Calculated properties

formula & symmetry & system & method & remark & mean atomic volume [Å^3/atom] & experimental value \\
\hline
tetragonal Ruddlesden-Popper Hf$_{2}$Sr$_{3}$O$_{7}$ & - & 6 GPa & DFT-PBEsol & - & 14 & - \\
orthorhombic Zr$_{2}$YNaO$_{6}$ & Amm2, #38 & initial space group Amm2 & MACE-MPA-0 (machine-learned potential) & - & 15 & - \\
orthorhombic SrBaF$_{2}$Cl$_{2}$ & Imma, #74 & +0.5% uniaxial strain parallel to [010] & PBE+D3(BJ) & - & 22 & - \\
Zn2SnSiO6 & R3 & +3% biaxial strain in the (11-20) plane & DFT (LDA) & - & 10 & - \\
tetragonal RhNb & P4/mmm, #123 & - & WC & - & 15 & volume = 15.38 Å³/atom (diffraction) \\
Sr2TiCrO6 & P4/mmm & -0.75% biaxial strain in the (001) plane & PET-OMat-S (machine-learned potential) & - & 12 & - \\
monoclinic Ti$_{3}$HfO$_{8}$ & P2, #3 & - & MACE-MPA-0 (machine-learned potential) & - & 11 & - \\
cubic IrMgSr$_{2}$O$_{6}$ & Fm-3m, #225 & - & SevenNet-l3i5 (machine-learned potential) & not the ground state & 13 & - \\
CrSnS4 & Cmmm & - & PET-OMat-S (machine-learned potential) & - & 21 & - \\
WPI & P-6m2 & - & PBE+D3(BJ) & - & 20 & - \\
cubic Mn$_{2}$CoFe & F-43m, #216 & - & MACE-MPA-0 (machine-learned potential) & - & 11 & - \\
WGe2 & I4/mmm & at 3 GPa & PET-MAD-S 1.6 (machine-learned potential) & - & 15 & - \\
9R Li & - & - & DFT-PBEsol & - & 20 & volume = 21.06 Å³/atom (20 K, diffraction) \\
hexagonal AlTa$_{8}$ZrC$_{6}$ & P-6m2, #187 & - & SevenNet-l3i5 (machine-learned potential) & - & 13 & - \\
cubic PbSnBa$_{2}$O$_{6}$ & Fm-3m, #225 & +2% isotropic strain within the (001) plane & DFT-r2SCAN & - & 15 & - \\
FeAl & Pm-3m & -1% uniaxial strain along [001] & DFT-PBEsol & - & 11 & unstrained FeAl (Pm-3m): volume = 12.32 Å³/atom (diffraction) \\
tetragonal SiO$_{2}$ & I-4m2, #119 & - & non-SCC DFTB (tight binding) & - & 20 & SiO2 (P3221): volume = 12.55 Å³/atom (diffraction) \\
tetragonal SnK$_{2}$Br$_{6}$ & - & -2.4% isotropic strain within the (001) plane & MACE-MPA-0 (machine-learned potential) & - & 35 & - \\
orthorhombic AlGa$_{3}$P$_{4}$ & Pmm2, #25 & - & DFT-PBE & - & 21 & - \\
orthorhombic ZrGe$_{2}$SiO$_{8}$ & Immm, #71 & - & rigid-ion Morse (force field) & - & 10 & - \\
monoclinic V$_{2}$TiZrN$_{4}$ & P2/m, #10 & +2.4% isotropic strain within the (001) plane & DFT-r2SCAN & doubtful & 10 & - \\
AgS & F-43m & - & PET-OMat-S (machine-learned potential) & - & 23 & - \\
rhombohedral Ge$_{2}$Si$_{3}$C$_{3}$Sn$_{2}$ & R3m, #160 & +2.4% isotropic strain within the (0001) plane & DFT-PBE & - & 18 & - \\
tetragonal SnCuAu$_{2}$ & P4mm, #99 & - & DFT-PBEsol & - & 17 & - \\
tetragonal NbBiPb$_{2}$O$_{6}$ & P4/mmm, #123 & 2 GPa & DFT-r2SCAN & - & 15 & - \\
TiTaCo6 & P4/mmm & -2% uniaxial strain along [100] & DFT-PBEsol & - & 11 & - \\
cubic Lu$_{2}$ZnS$_{4}$ & Fd-3m, #227 & - & PET-OMAD-S (machine-learned potential) & - & 22 & - \\
CaAl2Si2-type Cd$_{2}$BaAs$_{2}$ & - & - & DFT-r2SCAN & - & 28 & - \\
hcp Pt & P6$_{3}$/mmc, #194 & +4.5% isotropic strain within the (0001) plane & DFT-PBEsol & - & 16 & unstrained Pt (Fm-3m): volume = 15.09 Å³/atom (diffraction) \\
InAlO3 & R3m & -1% biaxial strain in the (11-20) plane & MACE-MPA-0 (machine-learned potential) & - & 11 & - \\
TaNbN2 & P3m1 & at 10 GPa & BLYP & - & 13 & - \\
tetragonal VTa$_{2}$C$_{3}$ & I4/mmm, #139 & -0.75% isotropic strain within the (001) plane & DFT-PBEsol & - & 10 & - \\